We ran DFT-PBE on the titanium molybdenum sulfide TiMo3S8 (P-6m2) (remark: doubtful: it includes the strain energy of another functional's geometry) and found that its E_form is -1.0 eV per atom.
When the calcium molybdenum oxide CaMoO3 (Cmcm) ((001) in-plane biaxial strain of -3%) is calculated with DFT-PBE, the mean density of states in a window of roughly ±0.2 eV centred on E_F is 0.412 states/eV per atom.
We ran DFT-HSE06 on the scandium bismuth iron oxide ScBi2FeO6 (R3) and found that its calculated electronic band gap is 3.3 eV.
When ordered YIn0.5Ga0.5O3 (R3) (at a pressure of 12 GPa) is calculated with DFT-r2SCAN, the mean atomic volume is 12 A^3/atom.
We ran DFT-r2SCAN on ordered PbS0.25Se0.25Te0.5 (P3m1) (fixed Hg4SSeTe2 cell) and found that its avg. NN distance r_NN is 2.797 angstrom and its avg. NN distance at the Pb site (4 neighbors) is 2.833 angstrom.
When Cu (copper) (I4/mmm) (at a pressure of 9 GPa) is calculated with rSCAN (remark: doubtful: it includes the strain energy of another functional's geometry), the relative enthalpy ΔH (vs. HCP) is 27.71 meV atom⁻¹.
When the niobium carbide Nb4C3 (R3m) is calculated with DFT-PBEsol, the mean atomic volume is 12 A^3/atom.
When Mo (Im-3m) is calculated with PW91, the mean atomic volume is 16 A^3/atom. In experiments on it, the volume is 15.59 Å³/atom (diffraction).
We ran DFT-PBEsol on the Cu-Al compound Cu3Al2 (C2/m) and found that its mean density of states in a window of roughly ±0.2 eV centred on E_F is 0.207 states/eV per atom.
When the platinum zinc germanide PtZnGe2 (P-3m1) (fixed PtZnSn2 cell) is calculated with DFT-PBEsol, the mean density of states in a window of roughly ±0.2 eV centred on E_F is 0.482 states/eV per atom and the average Fermi velocity is 6.403 10⁵ m/s.
We ran PBE+U+D3(BJ) on CuAlO2 (R3m) (remark: doubtful) and found that its mean density of states in a window of roughly ±0.2 eV centred on E_F is 0.182 states/eV per atom.
When the Pd-Cu-Sn compound PdCuSn2 (P3m1) is calculated with MACE-MPA-0 (machine-learned potential), the bulk modulus B is 81 GPa.
When Hf4C3N (Pm-3m) is calculated with DFT-PBE, the mean density of states in a window of roughly ±0.2 eV centred on E_F is 0.169 states/eV per atom.
We ran rev-vdW-DF2 on the lead zinc sulfide PbZnS2 (R-3m) (-4.5% equibiaxial strain in (0001), other strain components zero) and found that its electron band mass is 0.16 m_0.
When the Mn-Fe compound MnFe7 (Cmmm) is calculated with MEAM (force field), the G_H is 81.43 GPa and the VRH Young's modulus is 210.5 GPa.
We ran MACE-MPA-0 (machine-learned potential) on the copper tungsten oxide Cu4WO4 (I4/mmm) and found that its mean atomic volume is 11 A^3/atom.